First-principles data

Formula	Space group	System	Functional	Remark	Result	measured
ZrVC2	R-3m	-	PBE	-	DOS near EF (about ±0.2 eV) 0.430 states/eV per atom; mean carrier speed at the Fermi energy 4.129 10⁵ m/s	-
monoclinic hafnium titanate (HfTiO₄)	P2₁/m, monoclinic	neutral interstitial F, 24-site supercell, all Δμ = 0 relative to the elemental phases	PBEsol	-	ΔEf -0.71 eV	-
tetragonal PZT 50/50 (Pb₂ZrTiO₆)	P4mm, tetragonal	N at the O position (next to 1 Zr), 1 in every 24 substituted	WC	doubtful: the moment doesn't fit the electron count, so bands are partly filled on this k-mesh	M_tot per cell 0.704 Bohr magnetons; maximum local spin moment 0.417 Bohr magnetons	-
monoclinic CsRb₃O₄	C2, monoclinic	-	revPBE	doubtful: it includes the strain energy of another functional's geometry	mixing energy relative to CsO and RbO in the Immm structure 3.161 meV per atom	-
FeCo2B	Pnma	Mn substituting for Fe, 25% Mn	PBEsol	-	cell parameter a 5.221 Å; unit cell dimension b 6.481 Å; c lattice constant 4.356 Å; average distance from the dopant site to its 2 nearest neighbors 2.120 Å; change in cell volume per atom 0.572 %	-
orthorhombic Hf₂TaC₃	Immm, orthorhombic	neutral C vacancy (site 2 of 2), 30-atom host supercell	PBEsol	-	DOS near EF (about ±0.4 eV) 0.221 states/eV per atom	-
monoclinic yttrium niobate (YNbO₄)	P2₁, monoclinic	-	MACE-MPA-0 (machine-learned potential)	-	volume 12.5 Å³/atom	YNbO4 (C2/c): volume = 12.36 Å³/atom (diffraction)
Fe4Co3Pd	Im-3m	neutral Fe vacancy, 32-atom cell	PBEsol	-	average outward displacement of the defect's nearest neighbors -0.062 Å; maximum atomic displacement in the host lattice 0.317 Å	-